Formula & Space group & experiment & Functional & Cell volume per atom [Å^3/atom] \\
\hline
tetragonal TaAcO$_4$ & No. 88 & - & r²SCAN+rVV10 & 15.1 \\
trigonal AuLi$_3$N$_4$ & No. 164 & - & DFT (PBE) & 11.2 \\
Ni4BeB4 & C2/c & - & r2SCAN meta-GGA & 7.8 \\
baddeleyite-type NbON & No. 14 & volume 10.65 Å³/atom (diffraction) & r2SCAN meta-GGA & 10.7 \\